First-principles data

| formula | symmetry | method | result | observed |
|---|---|---|---|---|
| Pb₉As₄S₁₅ | R3m | r2SCAN+rVV10 | volume 25.4 Å3/atom | volume = 25.38 Å³/atom (diffraction) |
| intermetallic Sc₂CuAu | Fm3̄m | r2SCAN meta-GGA | unscreened Drude plasma frequency ħω_p 4.79 eV; lowest plasmon frequency 12.50 eV; Q_LSP (−ε′/ε″) at 633 nm 0.59; solar absorptivity of the opaque material 41 %; luminous transmittance of a 10 nm thick film 61 %; ⟨ε_2^inter⟩ (800–2500 nm) 20 | - |
| barium silver cadmium chloride BaAgCdCl₆ | C2 | r2SCAN+rVV10 | electron mass parallel to the b-axis 6.9 m_e; effective electron mass along a* 18 m_e | - |
| intermetallic YMnGa₄ | Cmcm | r2SCAN meta-GGA | Ga 4p PDOS per atom integrated over occupied states 2.1; centre of gravity of the occupied Ga 4p states with respect to the Fermi energy -3.49 eV | - |
| potassium sodium molybdenum bromide KNaMoBr₆ | P3̄1c | r2SCAN+U+rVV10 | magnetic moment per atom 0.22 μB/atom | - |
| Y2MgAu3 | P-3m1 | r2SCAN meta-GGA | ΔE_f -0.84 eV/atom | - |
| intermetallic Hf₈FeZn₂ | C2/m | r2SCAN meta-GGA | magnetic moment per atom 0.05 μB/atom | - |
| Pd2PtBi2 | R-3m | r2SCAN meta-GGA | imaginary part of the interband dielectric function at 0.5 eV 104; imaginary part of the interband dielectric function at 0.75 eV 55; imaginary part of the interband dielectric function at 1 eV 36; imaginary part of the interband dielectric function at 1.25 eV 31; imaginary part of the interband dielectric function at 1.5 eV 27; imaginary part of the interband dielectric function at 2 eV 18 | - |
| intermetallic TiFe₄Ga | F4̄3m | r2SCAN meta-GGA | volume 12.8 Å3/atom | - |
| C10H12ClNO2 | P-1 | HSE06 hybrid DFT | computed bandgap energy 4.15 eV | - |
| rubidium calcium ytterbium antimonide Rb₂CaYbSb₂ | P4̄m2 | r2SCAN+rVV10 shifted to the HSE06 gap | RI (long-wavelength limit) 2.31; high-frequency dielectric constant 5.35; n at 589 nm 2.63; birefringence Δn at long wavelengths 0.054; double refraction for 589 nm light 0.128; threshold energy for direct absorption of 1 per micrometer 1.97 eV | - |
| intermetallic Sr₆AgZn | I4/mmm | r2SCAN meta-GGA | shear elastic modulus 10.8 GPa; Young's modulus (Y) 27.0 GPa; Poisson's ratio 0.24; mass density 3.45 g cm⁻³; bulk modulus (K) 17.6 GPa; A_U 0.46 | - |